First-principles data

Rb$_2$AgFeF$_6$ (space group Fm-3m), $\mathrm{Hg_{Ag}}$, 1 in 4 by r2SCAN (remark: not the ground state) => maximum site-projected spin moment 4.231 μB
modified spinel Mg$_2$SiO$_4$, $\mathrm{Nb_{Si}}$, 1 in 4 by PBEsol (remark: doubtful: two programs disagree under PBEsol) => maximum site-projected spin moment 0.658 μB
alpha-cristobalite GeO2 (space group P41212), neutral Ge vacancy, 24-atom cell by r2SCAN (remark: doubtful) => maximum site-projected spin moment 0.857 μB
HfMo$_2$CrN$_4$ (space group Pm) by HSE06 => maximum site-projected spin moment 2.529 μB
Cr3Mn3O8 (space group C2/m) by r2SCAN (remark: not the ground state) => maximum site-projected spin moment 4.144 μB
Sr4IrO6 (space group R-3c) by optB88-vdW (remark: doubtful: the smearing may have much effect on the result) => maximum site-projected spin moment 0.254 μB
Cs$_2$MnZnF$_6$ (space group Fm-3m) by PBEsol => maximum site-projected spin moment 4.375 μB
RbFeSe$_2$ (space group C2/c) by r2SCAN+rVV10 => maximum site-projected spin moment 3.429 μB [measured: ordered moment = 2.66 μB (for Fe, by neutron diffraction)]
CeCo2Ge2 (space group I4/mmm, #139) by HSE06 => maximum site-projected spin moment 0.923 μB
CsMnBiCl$_6$ (space group P312), (11-20) surface plane, 6.8 Å film by AM05 => maximum site-projected spin moment 4.460 μB
LiCr2IO6 (space group R3) by sX-LDA => maximum site-projected spin moment 3.081 μB
V$_2$TiO$_5$ (space group Cmcm), (001) surface plane, 4.9 Å film by PBEsol (remark: doubtful: the result may have an error that comes from the set-up or the analysis) => maximum site-projected spin moment 1.275 μB